tetragonal LiH₂N | optB88-vdW | harmonic average of the effective mass of holes over crystal directions 4.257 m_0
YInN₂ (R3̄m) | DFT-PBE | electron effective mass m* 0.17 m_0
MoW₂O₉ (Cmmm), +3% [001] uniaxial strain, lateral dimensions fixed | PBE0 | calculated Eg (direct) 2.741 eV
MgSn2Zn5Te8 (P3m1) | HSE06@PBE | calculated energy band gap 1.08 eV
vacancy-ordered double perovskite K₂PtBr₆, 2 GPa | DFT-r2SCAN | V/N 28.3 Å³/atom; vs measured: K2PtBr6 (Fm-3m) at ambient pressure: volume = 30.80 Å³/atom (diffraction)
Ba₃V₂O₈ (R3̄m) | PBE+U | max. atomic spin moment ms 0.000 Bohr magnetons
Sr₂MnAlO₆ (P4/mmm) | DFT-PBEsol | net magnetic moment μ 0.23 Bohr magnetons per atom
MnBi (P6₃/mmc), under biaxial strain of -2.25% in the (112̄0) plane, other dimensions fixed | DFT-PBE | net magnetic moment μ 1.76 Bohr magnetons per atom; vs measured: MnBi (P63/mmc): net moment = 2.05 μB/atom (at 5 K, by magnetometry, on a single crystal)
HfNiGe₂Si₂ (C2) | PET-OMat-S (machine-learned potential) | V/N 15.7 Å³/atom
TlYS₂ (R3̄m) | DFT-PBE | V/N 26.6 Å³/atom
Cr₂Te₂O₉ (Fdd2) | DFT-r2SCAN | net magnetic moment μ 0.15 Bohr magnetons per atom
Pb₂HfNbO₆ (P4/mmm) | DFT-PBE | electronic DOS in a window of about ±0.2 eV centered on the Fermi energy 0.367 states/eV per atom